DFT results

When GaCo3Fe2 (P-3m1, trigonal) is calculated with r²SCAN, the shear modulus is 112 GPa and the Young's modulus is 286 GPa.
We ran r²SCAN on TaHf2C3 (C2/m, monoclinic) and found that its shear modulus is 217 GPa and its Young's modulus is 517 GPa.
We ran HSE06 on Na3LiMgS3O12 (Ia-3, cubic) and found that its calculated band gap is 7.3 eV.
We ran r²SCAN on SrHfO3 (Pnma) and found that its static dielectric constant is 30. Experiment gives it a static permittivity of 19 (approximate value).
When Be3HgTe4 (P63mc, hexagonal) is calculated with r²SCAN+rVV10, the volume is 25 Å³ per atom.
We ran r²SCAN on Nb5Sb4 (I4/m, tetragonal) and found that its shear modulus is 51 GPa and its Young's modulus is 130 GPa.
We ran r²SCAN on W2VTiC4 (R-3m, rhombohedral) and found that its bulk modulus is 332 GPa.
When Tl2HfO3 (P21/m) is calculated with r²SCAN, the density is 7.84 g/cm³, the energy above competing phases is 55 meV/atom and the cohesive energy is 5.35 eV/atom.
We ran a hydrogen-like model (on r²SCAN's band mass) on a Si substitutional on Ga (SiGa) in luzonite-type Ga3InP4 (remark: a hydrogen-like estimate) and found that its defect's deepest level by HSE06, from the nearer band edge is 0.02 eV and its Si's donor level below the conduction-band bottom, by HSE06 is 0.02 eV.
When Zn3Re4Si5O6N10 (R3m) (no spin) is calculated with r²SCAN, the density is 8.04 g/cm³ and the cohesive energy is 5.55 eV/atom.
We ran HSE06 on SiC (P-3m1, trigonal) and found that its calculated least direct gap is 2.83 eV. Experiment gives SiC (3C, F-43m) a smallest direct gap of 6.0 eV (298 K).
When Ta2O5 (C2) is calculated with HSE06, the calculated least direct gap is 4.31 eV. When Ta2O5 (Amm2) is measured, the band gap is 4.0 eV (powder, diffuse reflectance).
When MoTaTe2S2 (R-3m, rhombohedral) is calculated with optB86b-vdW, the magnetic moment is 0.0 μB per atom.
We ran r²SCAN on Zr6La7BaN14 (R-3, rhombohedral) and found that its volume is 15 Å³ per atom.
When Er16Ru3Rh3Pt42 (R3m) is calculated with r²SCAN, the bulk modulus is 194 GPa.
We ran r²SCAN on chalcopyrite ZnSiAs2 (I-42d, tetragonal) and found that its formation energy is -0.3 eV per atom. Experiment gives it a formation enthalpy of -92.9 kJ/mol.
When WCo2MgSr6O14 (P4/n, tetragonal) is calculated with r²SCAN+U (remark: the magnetic order is undecided), the largest atomic moment is 2.50 μB, the magnetisation is 0.23 T, the size of the spin polarisation at Fermi level is 99 % and the lead of parallel spins over the best other order is 0.0 meV per magnetic atom.
When the (10-17) surface of SrCa(CO3)2 (R-3) is calculated with r²SCAN, the surface energy is 0.6 J/m².
When wurtzite CdSe (P63mc) is calculated with RPA on RPBE's orbitals, for r²SCAN+rVV10's lowest face, the surface energy by the RPA is 0.40 J/m².
We ran r²SCAN on Tb2Pd2Pb (P4/mbm) and found that its formation energy is -0.9 eV per atom.
When SnPdCoMn (F-43m, cubic) is calculated with r²SCAN, the bulk modulus is 143 GPa.
When Zn19GeC20N40 (P1, triclinic) is calculated with r²SCAN, the volume is 13 Å³ per atom.
We ran band alignment in G0W0 (on r²SCAN's bands) on the (100) surface of Ra2CdO3 (Cmc21) and found that its ionisation energy by G0W0 is 3.74 eV and its electron affinity by G0W0 is 1.18 eV.
When Mg2Sr4Sb2S3 (P-3m1, trigonal) is calculated with HSE06, the calculated band gap is 1.5 eV.